Computed values

Compound; Symmetry; System; Theory; Remark; Work function [eV]; experiment
Rh(301); Fm-3m; off-cut from (100), not reconstructed; DFT (PBEsol); not checked against measurements; 4.82; Rh (fcc, Fm-3m): work function 4.75 eV (polycrystal)
WSi2; -; (1 1 -1) surface, C11b structure, unreconstructed, vicinal to (110), lowest-energy edge termination in PBEsol at midway chemical potentials, whose least coordinated atom is Si with 5 neighbours, with 1 more Si atom per period than the crystal and its terraces would have; r²SCAN+rVV10 on rescaled PBEsol geometries; not checked against measurements; 4.41; -
HfSi(100); Pnma; outer planes as cut: Si/Hf/Hf/Si at depths of 0.0/0.9/1.9/2.8 Å, axes: 6.9 × 3.8 × 5.2 Å; rev-vdW-DF2; not checked against measurements; 4.96; -
IrSi(100); Pnma; outer planes as cut: Si/Si/Ir2/Si at depths of 0.0/0.7/1.8/2.8 Å, axes: 5.6 × 3.3 × 6.3 Å; rev-vdW-DF2; not checked against measurements; 4.98; IrSi (Pnma): work function 5.08 eV (photoemission in UHV)
IrAl(100); Pm-3m; outer planes as cut: Al/Ir/Al/Ir at depths of 0.0/1.5/3.0/4.5 Å; r²SCAN+rVV10//rev-vdW-DF2; not checked against measurements; 4.29; -
Rh2Si(011); Pnma; outer planes as cut: Si2/Rh2/Rh2/Rh2 at depths of 0.0/0.1/1.1/1.4 Å, axes: 5.5 × 3.9 × 7.4 Å; RPBE//rev-vdW-DF2; not checked against measurements; 4.55; -
NbAl3(211); I4/mmm; outer planes as cut: Al/Al/Nb/Al at depths of 0.0/0.4/0.8/1.3 Å, axes: 3.8 × 3.8 × 8.6 Å; RPBE//rev-vdW-DF2; not checked against measurements; 4.35; -
Al3Ta; I4/mmm; (101) surface, outer planes as cut: Ta/Al/Al/Al at depths of 0.0/0.9/1.8/2.6 Å, axes: 3.8 × 3.8 × 8.6 Å; optB88-vdW//rev-vdW-DF2; not checked against measurements; 3.69; Al3Ta (phase not stated): work function 3 eV (1500 K, approximate)
Mo(701); Im-3m; off-cut from (100), not reconstructed; RPBE on rescaled PBEsol geometries; not checked against measurements; 3.66; Mo (bcc, Im-3m): work function 4.3 eV (polycrystal)
ZrAl3(101); I4/mmm; outer planes as cut: Al/Al/Al/Al at depths of 0.0/0.5/1.0/1.5 Å, number 2 by rising energy of 2 such terminations, which differ deeper down, axes: 4.0 × 4.0 × 17.3 Å; rev-vdW-DF2; not checked against measurements; 4.22; ZrAl3 (phase not stated): work function 3.31 eV (1400 K, approximate)
CuAl(201); C2/m; outer planes as cut: Cu2/Cu/AlCu/Al at depths of 0.0/0.1/0.7/0.8 Å, axes: 12.1 × 4.1 × 6.9 Å; rev-vdW-DF2; not checked against measurements; 4.75; -
Ru(0001) with Ag in a quarter of its top layer; -; -; RPBE; the added element's arrangement is assumed; 4.74; -
ZrSi2; Cmcm; (130) surface, outer planes as cut: Zr/Si/Si/Zr at depths of 0.0/0.1/1.0/1.1 Å, axes: 3.7 × 14.8 × 3.7 Å; RPBE//rev-vdW-DF2; not checked against measurements; 3.17; ZrSi2 (Cmcm): work function 3.95 eV
TiSi2(113); Fddd; outer planes as cut: Si/Si/Si/Si at depths of 0.0/0.6/0.8/1.4 Å, axes: 4.8 × 8.3 × 8.5 Å; r²SCAN+rVV10//rev-vdW-DF2; not checked against measurements; 4.92; TiSi2 (Fddd): work function 4 eV
Mo3Al; Pm-3n; (211) surface, outer planes as cut: Al2Mo2/Mo2/Mo2/Al2Mo2 at depths of 0.0/0.5/1.5/2.0 Å; rev-vdW-DF2; not checked against measurements; 4.14; -
Ni2Si; Pnma; (011) surface, outer planes as cut: Si2/Si2/Ni2/Ni2 at depths of 0.0/0.9/1.1/1.9 Å, axes: 5.0 × 3.7 × 7.0 Å; r²SCAN+rVV10//rev-vdW-DF2; not checked against measurements; 4.96; Ni2Si (Pnma): work function 4.94 eV
RhSi(102); Pnma; outer planes as cut: Si/Rh/Si/RhSi at depths of 0.0/0.3/0.4/0.8 Å, axes: 5.6 × 3.1 × 6.4 Å; r²SCAN+rVV10//rev-vdW-DF2; not checked against measurements; 4.83; -
Ti(0001) under 1.5% of biaxial compression; -; -; r²SCAN+rVV10; -; 4.06; -
Ir(331); Fm-3m; off-cut from (111), not reconstructed; LDA on rescaled PBEsol geometries; not checked against measurements; 5.44; Ir (phase not stated): work function 5.4 eV (value at 0 K, vacuum thermionic emission)
Ni2Al3(01-11); P-3m1; outer planes as cut: Ni/Al/Ni/Al at depths of 0.0/0.5/1.1/1.4 Å, axes: 4.0 × 4.0 × 4.9 Å; rev-vdW-DF2; not checked against measurements; 4.68; -
CoSi2(331); -; structure: fluorite (C1), reconstruction: none, vicinal to: (111), terrace termination: full Si-Co-Si layer, edge termination: third lowest in PBEsol energy at mid-range μ, least coordinated atom: Co (CN 4), Si deficiency relative to bulk and terraces: 1 per period; RPBE on rescaled PBEsol geometries; not checked against measurements; 4.42; -
NiSi; Pnma; (111) surface, outer planes as cut: Si/Ni/Si2/Ni at depths of 0.0/0.2/0.4/0.6 Å, axes: 5.2 × 3.4 × 5.6 Å; optB88-vdW//rev-vdW-DF2; not checked against measurements; 4.92; NiSi (Pnma): work function 4.82 eV
single-crystal silver with (110) surface orientation; -; -; RPBE; -; 3.98; -
PtSi(101); Pnma; outer planes as cut: Pt/Pt/Si/Si at depths of 0.0/0.1/0.2/0.9 Å, axes: 5.7 × 3.6 × 6.0 Å; RPBE//rev-vdW-DF2; not checked against measurements; 4.85; PtSi (Pnma): work function 5.4 eV (approximate mid-value of reported values)